* C8H5ClN4 [P-1], at 1.5 GPa: HSE06+D3(BJ) volume 10 Å³ per atom; vs observed: C8H5ClN4 (P-1) at ambient pressure: volume = 11.48 Å³/atom (187 K, diffraction)